DFT results

Mg3Zn2S5 (C2/m)
functional: GW (G₀W₀@r²SCAN)
calculated band gap: 2.53 eV

K₂TlVSe₄ (I-42m, #121), pressure: 1 GPa
functional: AM05
calculated band gap: 1.18 eV

ZrPtGa (P6₃/mmc, #194)
functional: HISS+SOC
calculated band gap: 0.00 eV

YAlN₂ (P3m1, #156)
functional: PBE0
calculated band gap: 3.61 eV

CaPd₂P₂ (P4/mmm, #123)
functional: HSE03+SOC
calculated band gap: 0.00 eV
experiment: CaPd2P2 (ThCr2Si2 type, I4/mmm): band gap = 0 eV (a metal, no gap)

Y3MoRu4 (P4/mmm)
functional: WC
calculated band gap: 0.00 eV

ZrNbCSi (P-3m1, #164)
functional: SG4
calculated band gap: 0.00 eV

SbTaO₄ (Pnc2, #30)
functional: SCAN
calculated band gap: 3.17 eV
experiment: SbTaO4 (Pna21): band gap = 3.7 eV (powder, diffuse reflectance)

LaAlTa2O8 (Cmmm)
functional: RS-DDH
calculated band gap: 4.61 eV

YCuNiB2C (I-4m2)
functional: HSE06
calculated band gap: 0.00 eV

Co2Al2GaSi (Imma)
functional: HISS
calculated band gap: 0.00 eV

AgHgPTe4 (Pc)
functional: DD-RSH-CAM
calculated band gap: 1.05 eV

CsKBrI (R3m, #160)
functional: HSE06
calculated band gap: 4.78 eV

Ba₆TiO₈ (Fm-3m, #225)
functional: MVS
calculated band gap: 2.63 eV

1T-HfTe₂, pressure: 0.5 GPa
functional: rSCAN
calculated band gap: 0.00 eV

LiSrAs (P-6m2, #187)
functional: PBE0@PBE
calculated band gap: 1.94 eV

CuHg₂InS₄ (Cm, #8), using the CuHg₂InSe₄ cell parameters
functional: r²SCAN
calculated band gap: 0.00 eV

BaLaSn₂O₆ (Fm-3m, #225), using the BaLaAl₂O₆ cell parameters
functional: OFR2
calculated band gap: 0.00 eV

Al₆TeO₁₂ (R-3, #148)
functional: HSE06
calculated band gap: 5.69 eV

Ba3Ca2SnS6 (C2), on the lattice of Ba3Pb2SnS6
functional: DD-r²SCANH
calculated band gap: 3.35 eV

Sc₂BiSbSe₂ (P4mm, #99)
functional: PBEsol
calculated band gap: 0.00 eV

PbGeTe₄ (I422, #97), -0.5% (001) biaxial strain
functional: HSE06
calculated band gap: 0.00 eV

HfS₂ (Fd-3m, #227)
functional: LDA
calculated band gap: 0.23 eV
experiment: HfS2 (P-3m1): band gap = 1.96 eV (indirect)

C11b Cr₂Al, +2% uniaxial deformation along [100], cell otherwise fixed
functional: HSE06
calculated band gap: 0.00 eV